Computed values

| Formula | Symmetry | System | Theory | Remark | Result | measured |
|---|---|---|---|---|---|---|
| CrAs | Pnma | - | r2SCAN0 | in its own antiferromagnetic order | net spin moment 0.00 μ_B/atom | CrAs (zincblende, F-43m): saturation moment per atom 1.5 μB (film, 300 K, epitaxial on GaAs(001), field in plane, SQUID magnetometry) |
| Ir2Lu | Fd-3m | - | OFR2 | - | a 7.435 angstrom | a = 7.46 Å (diffraction) |
| NbYbSr2O6 | P21/c | - | PBE0 | - | local spin moment on Yb 0.98 μB | - |
| AlB2-type TbB2 | - | - | rev-vdW-DF2 | - | a 3.290 angstrom; lattice parameter c 3.892 angstrom | a = 3.29, c = 3.878 Å (AlB2 type) |
| D023 Al3Hf | I4/mmm | - | r2SCAN+rVV10, corrected for spin-orbit coupling | - | formation enthalpy -0.44 eV atom⁻¹ | formation enthalpy -148 kJ/mol (powder, 300 K, high-temperature direct drop calorimetry) |
| FeSi-type CrSi | - | - | revPBE | - | formation enthalpy -0.26 eV atom⁻¹ | formation enthalpy -53.3 kJ/mol (298 K, Knudsen effusion mass spectrometry) |
| orthorhombic SiP | - | r2SCAN+rVV10 optimized structure | G0W0 from PBE | - | theoretical direct band gap 2.09 eV | band gap 1.71 eV |
| orthorhombic OsB2 | Pmmn | - | optB86b-vdW | - | shear modulus (isotropic average) 167 GPa; orientation-averaged Young's modulus 425 GPa; Poisson's ratio (polycrystalline average) 0.275; elastic modulus C11 544 GPa; elastic modulus C12 179 GPa; elastic modulus C13 127 GPa | Young's modulus 410 GPa |
| Nb5Ge3 | I4/mcm | - | r2SCAN+rVV10 | - | V/N 16.5 Å3/atom | - |
| calcite-type VBO3 | - | - | r2SCAN+D3 | - | a 4.611 angstrom; lattice parameter c 14.454 angstrom | a = 4.573, c = 14.32 Å (diffraction) |
| fluorite-type Ga2Au | - | - | PBE0 | - | a 6.115 angstrom | a = 6.06 Å (C1 (fluorite or antifluorite type)) |
| MnHoO3 | P63cm | - | PBE0 | - | bulk modulus 175 GPa | - |